| crystal | symmetry | case | functional | remark | result | measured |
|---|---|---|---|---|---|---|
| open-framework silicon (Si24) | Cmcm, No. 63 | - | DFT-LDA | - | relative total energy (I-43m phase taken as zero) 1.71 meV per atom | - |
| Sn3HfS3Se5 | Pm, No. 6 | -2.25% isotropic strain within the (001) plane | r2SCAN+rVV10 | - | computed energy band gap 0.00 eV | - |
| Na4Sb3Br3 | Cm, No. 8 | - | DFT (PBEsol) | - | N(E) within ~0.2 eV of EF 0.297 states/eV per atom | - |
| NiPtSi2 | Pmc2_1, No. 26 | - | DFT (PBE) | doubtful: the k-mesh, or the interpolation on it, may be too coarse | density of states at the Fermi level 0.248 states/eV per atom | - |
| HgGeTe2 | - | sheet, +2.4% biaxial strain in its plane | HSE06 hybrid DFT | - | computed smallest valence-to-conduction band gap at the same k-point 0.733 eV | - |
| CeRbOSe | Pmm2, No. 25 | - | MACE-MPA-0 (machine-learned potential) | - | cell volume per atom 33.4 Å³ per atom | - |
| beta-Si3N4 | P63/m | +2.25% uniaxial strain along [0001] | WC | without LO-TO splitting | highest-frequency Γ mode without LO–TO splitting 1021 1/cm | unstrained Si3N4 (beta, P63/m): highest zone-centre phonon = 1045 cm⁻¹ (ceramic, 300 K, micro-Raman) |
| GaAl2In3N6 | P31m, No. 157 | - | PET-OMat-S (machine-learned potential) | - | GH 78.06 GPa; Hill-averaged Young's modulus 198.3 GPa; elastic stiffness coefficient c11 246.9 GPa; elastic stiffness coefficient c12 90.71 GPa; elastic stiffness coefficient c13 79.06 GPa; elastic stiffness coefficient c33 304.8 GPa | - |
| PtAsCu6 | Fm-3m, No. 225 | - | r2SCAN meta-GGA | - | ΔHf -0.04 eV per atom | - |
| Sn8AuPt | C222, No. 21 | - | DFT (PBE) | - | a-axis length 6.638 angstrom; cell length b 11.76 angstrom; c-axis length 6.565 angstrom; volumetric mass density 8.693 g cm⁻³; mean NN distance 2.843 angstrom; shortest Au–neighbor distance in the first coordination shell 2.917 angstrom | - |
| 1T-tantalum disulfide | - | P = 4 GPa | DFT-LDA | - | lowest zone-centre optic mode frequency (negative when imaginary) 244.8 1/cm | - |
| BiInAg5O6 | P312, No. 149 | - | MACE-MPA-0 (machine-learned potential) | without LO-TO splitting | highest-frequency Γ mode without LO–TO splitting 448 1/cm | - |
| GeBiSbTe4 | - | sheet | DFT (PBEsol) | doubtful | electron affinity 4.15 eV | - |
| Mo3Ti3C2N4 | P-3m1, No. 164 | sheared by +1.2% between the [11-20] and [1-100] axes | DFT (PBE) | - | N(E) within ~0.4 eV of EF 0.459 states/eV per atom | - |
| SnGe2Se3 | Cm | - | DFT (PBEsol) | - | ΔHf -0.30 eV per atom | - |
| half-Heusler FeTaSb | - | - | r2SCAN meta-GGA | - | hole eff. mass (directional harmonic avg.) 0.922 m₀; GH 98.11 GPa; Hill-averaged Young's modulus 251.0 GPa; elastic stiffness coefficient c11 358.1 GPa; elastic stiffness coefficient c12 104.9 GPa | - |
| Sr2ZrSi2O8 | P4bm | - | r2SCAN meta-GGA | - | computed smallest valence-to-conduction band gap at the same k-point 4.450 eV | - |
| Sc2GeSiO7 | Cm | on the lattice of In2GeSiO7 | DFT (PBE) | - | computed smallest valence-to-conduction band gap at the same k-point 4.431 eV | - |
| Sn3S2Se4 | - | 2D slab | DFT-LDA | - | computed energy band gap 0.77 eV | - |
| ScN | P63mc | on the lattice of InN | revPBE | without LO-TO splitting | highest-frequency Γ mode without LO–TO splitting 485 1/cm | ScN (Fm-3m): highest zone-centre phonon = 340.7 cm⁻¹ (film, spectroscopic ellipsometry) |
| Ga-III | I4/mmm | - | DFT (PBEsol) | - | cell volume per atom 17.8 Å³ per atom | Ga (Cmcm): volume = 18.68 Å³/atom (257 K, diffraction) |
| perovskite strontium stannate | Pnma, No. 62 | +1% uniaxial deformation along [010] | DFT (PBE) | - | longest Sr–neighbour distance in the first coordination sphere 2.887 angstrom; average Poisson strain -0.278 % | - |
| TaAlEu2O6 | Fm-3m, No. 225 | - | PBE+U | - | cell volume per atom 12.1 Å³ per atom | - |
| MnTe | R-3m | - | BLYP | - | net magnetization 0.00 Bohr magnetons per atom | - |